{"compound": "tetragonal NiLa₂Se₂S₂", "space_group": "I4/mmm, #139", "method": "r²SCAN", "atomic volume [Å³/atom]": 22.8}
{"compound": "orthorhombic Pt₂SiS₂", "space_group": "Pbcn, #60", "method": "r²SCAN", "atomic volume [Å³/atom]": 17.1}
{"compound": "Y3SiSe2", "space_group": "Immm", "method": "r2SCAN+rVV10", "atomic volume [Å³/atom]": 24.3}
{"compound": "tetragonal Ir₃ScB", "space_group": "P4/mbm, #127", "method": "r²SCAN", "atomic volume [Å³/atom]": 13.7, "experiment": "Ir3ScB (Pm-3m): volume = 12.79 Å³/atom (diffraction)"}